[PBEsol] NbMo3C4 in Fmm2, #42: average volume per atom = 10.4 Å^3/atom
[r2SCAN+D3(BJ)] C20H14N4 in P-1, #2, pressure: 3 GPa: average volume per atom = 8.3 Å^3/atom [observed: C20H14N4 (P-1) at ambient pressure: volume = 10.10 Å³/atom (150 K, diffraction)]
[r2SCAN] alpha-B in R-3m, +0.8% biaxial strain in the (11-20) plane: average volume per atom = 7.3 Å^3/atom [observed: unstrained B (R-3m): volume = 7.32 Å³/atom (diffraction)]
[rev-vdW-DF2] Hf2Ti2SnS10 in C2/m, +0.8% biaxial strain in the (100) plane: average volume per atom = 21.3 Å^3/atom